1. BiW3O9 (space group Cmcm): r²SCAN total magnetic moment per atom 0.00 μB/atom
2. Rb₃ZnP₂H (space group Cm): DD-r²SCANH with spin-orbit coupling calculated energy band gap 2.85 eV
3. KZnAs (space group P-6m2): r²SCAN mean atomic volume 26.4 A^3/atom [experimental value: KZnAs (P63/mmc): volume = 26.43 Å³/atom (diffraction)]
4. Tl₂LaF₅ (space group C2/c): PBE E_f -2.92 eV per atom